Computed values

At the PBE level, a (1 0 0)-oriented surface of TiPdSi2 [#31] (3.9 Å film) shows a N(E) within ~0.2 eV of E_F of 0.808 states/eV per atom.
At the PBEsol level, a (10-10)-oriented surface of InGa2P3 [#186] (3.4 Å film) shows a calculated E_g (direct) of 1.863 eV.
At the LDA level, a (11-20)-oriented surface of In2AlPSb2 [#156] (6.5 Å film) shows an electron affinity χ of 4.75 eV.
According to PBEsol, a neutral tellurium monovacancy (site 4 of 4) in a sheet of BiSbSeTe2 (20-atom cell) (remark: doubtful) has an ionization energy of 4.73 eV.
At the PBE level, a nickel substitutional on copper in MgCu2 Laves phase (1 in 16) shows a N(E) within ~0.4 eV of E_F of 0.393 states/eV per atom.
According to RPBE, a (1 1 0)-oriented surface of Fe3Sn [#225] (8.4 Å film) has a net spin moment of 1.77 Bohr magnetons per atom.
Experiment gives Ba2ZnN2 (I4/mmm) a volume of 22.51 Å³/atom (diffraction). At the PBE level, Ba2ZnN2 [#139] shows a volume of 22.8 Å³ per atom.
At the HSE06 level, a scandium substitutional on molybdenum in WMoS2Se2 [#156] (1 in 4) (remark: doubtful: the moment doesn't fit the electron count, so bands are partly filled on this k-mesh) shows a calculated gap between the highest occupied and lowest unoccupied levels of 0.000 eV, a total magnetization of the cell of 2.499 Bohr magnetons and a largest atomic spin magnetic moment of 0.591 Bohr magnetons.
At the PBEsol level, a (0 1 0)-oriented surface of PbGeSSe [#31] (11.5 Å film) shows an E_surf of 0.15 J m-2.
At the PBEsol level, BaSrSnTiO6 [#47] shows an average distance from Sr to its 12 nearest neighbors of 2.828 Å.
At the r2SCAN level, As substituting for P (site 2 of 3) in TaNbMo4P6 [Cm] (1 in 12) shows an a-axis length of 11.35 Å, a b-axis length of 6.470 Å, a c of 5.675 Å, a ⟨d_NN⟩ (dopant site, 6-fold coordination) of 2.545 Å and a volume change per atom of 0.938 %.
At the PBEsol level, a (11-20)-oriented surface of InGaNAs [#156] (5.4 Å film) shows an E_surf of 0.19 J m-2.
According to HSE06@PBE, a neutral germanium-on-sulfur antisite defect in a sheet of GeS (32-atom cell) has an ionization energy of 5.35 eV.
According to PBEsol, Sn substituting for As (site 2 of 3) in In2Al3As5 [Cm] (1 in 15) has an a-axis length of 7.195 Å, a b-axis length of 20.77 Å, a c of 4.146 Å, a ⟨d_NN⟩ (dopant site, 4-fold coordination) of 2.679 Å and a volume change per atom of 1.617 %.
At the PBE level, Fe3Ni2 [#69] shows an E_form of 0.01 eV/atom.
As measured, bulk Cs2SnCl6 (Fm-3m) has an optical gap of 4.66 eV (diffuse reflectance). At the HSE06@PBE level, a (1 1 0)-oriented surface of vacancy-ordered double perovskite Cs2SnCl6 (11.0 Å film) shows a calculated E_g (direct) of 4.072 eV.
According to PBE, ordered ZnS0.5Te0.5 [#156] has an a-axis length of 4.111 Å, a c of 6.755 Å, a density ρ of 4.878 g/cm^3, an average distance from each atom to its closest neighbor of 2.442 Å and an average distance from S to its 4 nearest neighbors of 2.438 Å.
At the LAK level, a (0 1 0)-oriented surface of SnSi2Ge3 [#44] (6.1 Å film, hydrogen-capped) (remark: doubtful: it includes the strain energy of another functional's geometry) shows an E_surf with the bulk solid and H2 molecules as reference states of 0.146 J m-2.
According to rev-vdW-DF2, an isolated sheet of ZrPtS2Te2 [#6] (1 layer) has an E_form of -0.69 eV/atom.
According to PET-OMat-S (machine-learned potential), a neutral H interstitial in rock-salt ZrN [Fm-3m] (54-atom cell, Zr-rich) has an E_form of 1.35 eV.
At the PBEsol level, a silicon substitutional on arsenic (site 1 of 2) in Pd2As [#157] (1 in 9) shows a N(E) within ~0.4 eV of E_F of 0.469 states/eV per atom.
In the lab, Sn (β (white, body-centred tetragonal), I41/amd) shows a density of 7.29 g/cm³. According to PBEsol, R8 Sn has a density ρ of 6.528 g/cm^3, an average distance from each atom to its closest neighbor of 2.849 Å, an a-axis length of 11.29 Å, a c of 6.572 Å and an average distance from Sn to its 4 nearest neighbors of 2.874 Å.
At the PBE level, a lithium substitutional on mercury in ordered Cd0.5Hg0.5S [#160] (1 in 7) shows an a-axis length of 4.179 Å, a c of 20.54 Å, a ⟨d_NN⟩ (dopant site, 4-fold coordination) of 2.456 Å and a volume change per atom of -2.067 %.
At the r²SCAN+D3(BJ) level, an isolated sheet of HfPt2S6 [#162] (1 layer) shows a hole effective mass (harmonic mean over directions) of 2.190 m0.
At the LDA level, an aluminum substitutional on zinc in Mg2ZnO3 [#164] (25% Al) shows a ⟨d_NN⟩ (dopant site, 6-fold coordination) of 1.982 Å and a volume change per atom of 4.402 %.
At the HSE06@PBE level, BiInSe3 [#12] shows a calculated E_g (direct) of 0.754 eV.
At the EAM (force field) level, Mg2Cu3Ag [#166] shows a Debye temperature (elastic) of 292.2 K.
At the PBE level, a (11-20)-oriented surface of HfWN2 [#187] (5.8 Å film) (remark: doubtful: it includes the strain energy of another functional's geometry) shows an E_surf of 2.45 J m-2.
According to SevenNet-l3i5 (machine-learned potential), ordered PdGe0.5Si0.5 [#31] has a volume of 15.9 Å³ per atom.
At the PBEsol level, a (1 0 0)-oriented surface of W2Mo [#65] (9.0 Å film) (remark: doubtful) shows a N(E) within ~0.2 eV of E_F of 0.877 states/eV per atom.
As measured, NaSn2 (C2/m) has a formation enthalpy of -0.2168 eV/atom (298 K, acid solution calorimetry). At the LDA level, NaSn2 [#12] (remark: doubtful: it includes the strain energy of another functional's geometry) shows an E_form of -0.15 eV/atom.
According to HSE06@PBE, a (10-10)-oriented surface of GaAl5N6 [#157] (14.1 Å film) has a calculated energy band gap of 4.25 eV.